Compound  Symmetry  System  Functional  Remark  Result  measured
cubic perovskite O3SrTi  -  -  PBE+U  -  average volume per atom 12 Å³ per atom  volume 11.91 Å³/atom (diffraction)
GaMgNi2(110) surface  Fm-3m  6.2 Å slab  DFT (r2SCAN)  -  density of states N(E) averaged over approximately E_F ± 0.2 eV 0.559 states/eV per atom  -
BaHfO6SrTi  Cm  -  DFT (PBE)  -  computed VBM–CBM gap 2.4 eV  -
In4NSb3  P-4m2  cadmium dopant on an indium site (CdIn) (next to 2 N), 25% Cd doping  DFT (PBEsol)  -  lattice constant c 12.99 Å; avg. dopant–NN distance (2 neighbors) 2.353 Å; per-atom volume change ΔV/V_0 -1.635 %  -
Al4Cu5Ir(010) surface  C2/m  8.0 Å slab  DFT (PBEsol)  -  surface energy 1.6 J m-2  -
In3P2Sb  P3m1  (11-20) surface, 8.6 Å film  DFT (PBE)  -  EA 3.9 eV  -
Zr3Ta2C5  R-3m  (100) surface, 5.6 Å film  DFT (PBE)  -  computed VBM–CBM gap 0.0 eV  -
Fe4GdSc  F-43m  neutral gadolinium on the scandium site (GdSc), 24-atom simulation cell  DFT (PBEsol)  not the ground state  average displacement of first-nearest-neighbor atoms away from the defect site 0.029 Å; maximum host-atom displacement 0.041 Å  -
wurtzite GaN  -  zinc dopant on a gallium site (ZnGa), 5.56% Zn doping  DFT (PBE)  -  unit cell dimension a 3.219 Å; lattice constant c 5.260 Å; avg. dopant–NN distance (4 neighbors) 2.033 Å; per-atom volume change ΔV/V_0 0.275 %  -
C2SiW  P3m1  tantalum dopant on a tungsten site (TaW) (site 1 of 2), 1/8 substitution  vdW-DF-cx  doubtful: it includes the strain energy of another functional's geometry  substitution energy -0.9 eV  -
Sn2S3Se  P3m1  Sb substituting for Se, 1 in 4  MACE-MPA-0+D3(BJ) (machine-learned potential)  -  substitution energy 1.4 eV  -
AlAs5Ga2In2  R3m  -  DFT (PBE)  without LO-TO splitting  highest-frequency Γ mode without LO–TO splitting 351 1/cm  -
MgGeO3  C2/m  -  DFT (PBE)  -  minimum interatomic distance 1.732 Å  -
CGeSi2  P3m1  -  GFN1-xTB (tight binding)  -  density of states N(E) averaged over approximately E_F ± 0.4 eV 0.092 states/eV per atom  -
Al4CuIr  I422  -  PET-OMat-S (machine-learned potential)  -  average volume per atom 15 Å³ per atom  -
seifertite (O2Si)  -  -  DFT (PBEsol)  -  average volume per atom 8 Å³ per atom  O2Si (P3221): volume 12.56 Å³/atom (diffraction)
β-Ge3N4  P63/m  -  HSE06@PBE  -  computed VBM–CBM gap 3.4 eV  -
MgO2Zn  -  (110)-cut slab, t_film ≈ 8 Å, surface ∥ parent {100}_cubic  DFT (PBEsol)  -  computed VBM–CBM gap 1.3 eV  -
AgCr2CuS8Ti2  Imm2  -  DFT (r2SCAN)  -  average volume per atom 18 Å³ per atom  -
C54 Si2Ti  Fddd  ε_biaxial = -3%, strain plane (010)  DFT (r2SCAN)  -  density of states N(E) averaged over approximately E_F ± 0.4 eV 0.324 states/eV per atom  -
Ga3PBi2  Imm2  -  DFT (PBEsol)  -  average volume per atom 27 Å³ per atom  -
monoclinic CrO4Sr(001) surface  -  3.4 Å slab  DFT (PBE)  doubtful  EA 4.1 eV  -
LiHg3  P63/mmc  Ag substituting for Li, under +1.2% of biaxial strain in the (0001) plane, 1 in 6  PET-MAD-S 1.6 (machine-learned potential)  -  substitution energy 1.2 eV  -
GeNi2Si(100) surface  P21  9.2 Å slab  DFT (PBE)  -  work function φ 4.6 eV  -